First-principles data

With rev-vdW-DF2, we obtain for an atomically thin sheet of Sc$_{2}$S$_{3}$ (space group P$\bar{3}$m1) (thickness of 2 layers) a direction-averaged hole mass m$_{h}$ (harmonic mean) of 1.056 m0.
With HISS, we obtain for double perovskite PtCoLa$_{2}$O$_{6}$ a direction-averaged hole mass m$_{h}$ (harmonic mean) of 0.834 m0 and a maximum site-projected spin moment of 2.639 Bohr magnetons. In experiments on it, the ordered moment is 2.8 μB (monoclinic double perovskite, for Co, 12 K, neutron powder diffraction).
Calculations on InZn$_{2}$PN$_{4}$ (space group Pmn2$_{1}$) with GGA-PBEsol (remark: doubtful) yield a direction-averaged hole mass m$_{h}$ (harmonic mean) of 0.962 m0.
Calculations on K$_{2}$CsI$_{2}$Br (space group Cmmm) with MS-PBEl (remark: doubtful) yield a direction-averaged hole mass m$_{h}$ (harmonic mean) of 1.241 m0.
Calculations on a sheet of KPb2C2O6F (space group P63/mmc) (1 layer) with rVV10 yield a direction-averaged hole mass m$_{h}$ (harmonic mean) of 1.918 m0.
With GGA-PBEsol, we obtain for NaLi2LaP2 (space group P-3m1) a direction-averaged hole mass m$_{h}$ (harmonic mean) of 0.494 m0, a G$_{VRH}$ of 44.66 GPa, a Hill-averaged Young's modulus of 104.8 GPa, a single-crystal elastic constant C11 of 124.1 GPa and a single-crystal elastic constant C12 of 26.21 GPa.
With r²SCAN+D3(BJ), we obtain for an atomically thin sheet of Sn$_{2}$CaS$_{5}$ (space group Pmmn) (1-layer slab) a direction-averaged hole mass m$_{h}$ (harmonic mean) of 0.683 m0.
With rVV10, we obtain for an atomically thin sheet of MoWSe$_{2}$Te$_{2}$ (space group Cm) (1-layer slab) a direction-averaged hole mass m$_{h}$ (harmonic mean) of 0.564 m0.
With r²SCAN+D3(BJ), we obtain for RhInF$_{6}$ (space group C2/m) (remark: doubtful) a direction-averaged hole mass m$_{h}$ (harmonic mean) of 8.124 m0.
Calculations on Li$_{4}$NaNBr$_{2}$ (space group R$\bar{3}$m) with r²SCAN+D3(BJ)-ATM yield a direction-averaged hole mass m$_{h}$ (harmonic mean) of 1.137 m0.
Calculations on an atomically thin sheet of CrS$_{2}$ (space group R3m) (1-layer slab) with rVV10 (remark: doubtful) yield a direction-averaged hole mass m$_{h}$ (harmonic mean) of 0.941 m0.
Calculations on RhCs$_{4}$O$_{4}$ (space group C2/m) with HISS (remark: doubtful) yield a direction-averaged hole mass m$_{h}$ (harmonic mean) of 2.302 m0.
Calculations on Pd$_{4}$Ba$_{8}$TeS$_{3}$ (space group C2/m) with r²SCAN yield a direction-averaged hole mass m$_{h}$ (harmonic mean) of 0.224 m0 and a mixing energy relative to Ba$_{2}$PdS and Ba$_{2}$PdTe in the Imma structure of 14.66 meV/atom.
Calculations on an atomically thin sheet of GaIn$_{3}$Se$_{3}$S (space group Pm) (1-layer slab) with rVV10 yield a direction-averaged hole mass m$_{h}$ (harmonic mean) of 3.400 m0.
With HSE, we obtain for Zn$_{4}$SbPN$_{6}$ (space group Cm) a direction-averaged hole mass m$_{h}$ (harmonic mean) of 0.828 m0 and a mixing energy relative to Zn$_{2}$PN$_{3}$ and Zn$_{2}$SbN$_{3}$ in the Cmc21 structure of 19.84 meV/atom.
With r²SCAN, we obtain for Al$_{2}$Ga$_{6}$P$_{4}$Sb$_{3}$As (space group Cm) a direction-averaged hole mass m$_{h}$ (harmonic mean) of 0.176 m0 and a mixing energy relative to Ga$_{3}$AlP$_{2}$Sb$_{2}$ and Ga$_{3}$AlP$_{2}$As$_{2}$ in the Pm structure of 6.938 meV/atom.
Calculations on YGe$_{2}$NbO$_{6}$ (space group Amm2) with r²SCAN+D3(BJ)-ATM yield a direction-averaged hole mass m$_{h}$ (harmonic mean) of 1.001 m0.
With r²SCAN, we obtain for Li$_{2}$Cs$_{2}$SiO$_{4}$ (space group P$\bar{1}$) (remark: doubtful) a direction-averaged hole mass m$_{h}$ (harmonic mean) of 3.781 m0.
Calculations on Pb$_{6}$Se$_{5}$Te (space group C2/m) with HISS (remark: doubtful) yield a direction-averaged hole mass m$_{h}$ (harmonic mean) of 0.131 m0.
Calculations on Ba2SrCaTe4 (space group P2/m) with TPSS yield a direction-averaged hole mass m$_{h}$ (harmonic mean) of 0.386 m0.
Calculations on Mg$_{3}$Te$_{2}$Se (space group Immm) with GGA-PBEsol yield a direction-averaged hole mass m$_{h}$ (harmonic mean) of 0.485 m0, a G$_{VRH}$ of 35.56 GPa, a Hill-averaged Young's modulus of 87.38 GPa, a mixing energy relative to MgSe and MgTe in the Fm$\bar{3}$m structure of 21.35 meV/atom, a Hill-averaged Poisson ratio of 0.229 and a polycrystalline longitudinal sound velocity of 4.632 km s⁻¹.
With LAK, we obtain for AlSiO3 (space group P-31m) a direction-averaged hole mass m$_{h}$ (harmonic mean) of 0.895 m0.
Calculations on Bi$_{2}$La$_{2}$O$_{4}$I$_{3}$Br (space group I4mm) with vdW-DF-C09 yield a direction-averaged hole mass m$_{h}$ (harmonic mean) of 1.262 m0.
With r²SCAN, we obtain for CuCd$_{2}$MgO$_{4}$ (space group Cmmm) (remark: doubtful) a direction-averaged hole mass m$_{h}$ (harmonic mean) of 0.798 m0.